[PBE+D3] CdSiP2 chalcopyrite: volume = 20.9 Å^3/atom
[r2SCAN] A15 Cr3Ga: volume = 14.4 Å^3/atom [experiment: volume = 12.58 Å³/atom (diffraction)]
[LAK] beta-pyrochlore CsOs2O6: volume = 14.9 Å^3/atom
[BEEF-vdW] CrCl2 (space group Pnnm): volume = 25.6 Å^3/atom [experiment: volume = 22.88 Å³/atom (diffraction)]
[rev-vdW-DF2] orthorhombic intermetallic RuGa2 (space group Fddd, no. 70): volume = 14.2 Å^3/atom
[AM05] Fe2P-type Pd2Si: volume = 13.8 Å^3/atom [experiment: volume = 13.94 Å³/atom (diffraction)]
[BEEF-vdW] orthorhombic cesium copper niobium selenide Cs2CuNbSe4 (space group Fddd, no. 70): volume = 36.6 Å^3/atom [experiment: volume = 33.39 Å³/atom (293 K, diffraction)]
[r2SCANh] hcp Tc (space group P63/mmc): volume = 14.0 Å^3/atom [experiment: volume = 14.30 Å³/atom (diffraction)]
[r2SCAN+rVV10] columbite NiNb2O6: volume = 11.0 Å^3/atom [experiment: volume = 11.16 Å³/atom (diffraction)]
[revPBE+D3] Li3N (space group P6/mmm): volume = 10.0 Å^3/atom [experiment: volume = 11.36 Å³/atom (diffraction)]
[BLYP] skutterudite RhSb3: volume = 27.4 Å^3/atom [experiment: volume = 24.59 Å³/atom (diffraction)]
[LDA] orthorhombic RbY(TeO3)2 (space group Pnma, no. 62): volume = 16.3 Å^3/atom [experiment: volume = 17.90 Å³/atom (298 K, diffraction)]
[BLYP] rock-salt CeS: volume = 25.1 Å^3/atom [experiment: volume = 24.11 Å³/atom (diffraction)]
[optB86b-vdW] cubic RbBH4 (space group F-43m, no. 216): volume = 13.6 Å^3/atom
[revPBE+D3] vacancy-ordered double perovskite Cs2TeBr6: volume = 37.6 Å^3/atom [experiment: volume = 35.71 Å³/atom (diffraction)]
[PET-OMat (a learned potential that was trained on PBE), at its own relaxed structure and not DFT's] monoclinic tantalum chloride TaCl5 (space group C2/m, no. 12): volume = 34.5 Å^3/atom [experiment: volume = 26.38 Å³/atom (193 K, diffraction)]
[revPBE+D3] hexagonal LaBr3 (space group P63/m): volume = 30.4 Å^3/atom [experiment: volume = 30.98 Å³/atom (diffraction)]
[HSEsol] Ba9SrTi10O30 (space group P4): volume = 12.4 Å^3/atom
[r2SCAN0] tetragonal uranium boride UB4 (space group P4/mbm, no. 127): volume = 10.3 Å^3/atom [experiment: volume = 9.97 Å³/atom (diffraction)]
[optB86b-vdW] diamond cubic Si: volume = 20.3 Å^3/atom [experiment: volume = 20.02 Å³/atom (diffraction)]
[HSE06+D3] hexagonal Cs2W3O9(TeO3) (space group P6_3, no. 173): volume = 15.7 Å^3/atom [experiment: volume = 16.03 Å³/atom (296 K, diffraction)]
[HSE06+D3] orthorhombic rhenium phosphide Re2P (space group Pnma, no. 62): volume = 13.0 Å^3/atom [experiment: volume = 13.62 Å³/atom (diffraction)]
[revPBE] tetragonal CoSb2O6 (space group P4_2/mnm, no. 136): volume = 12.0 Å^3/atom [experiment: volume = 11.14 Å³/atom (diffraction)]
[PBEsol] spinel MnCr2S4 (space group Fd-3m, no. 227): volume = 17.1 Å^3/atom [experiment: volume = 18.45 Å³/atom (diffraction)]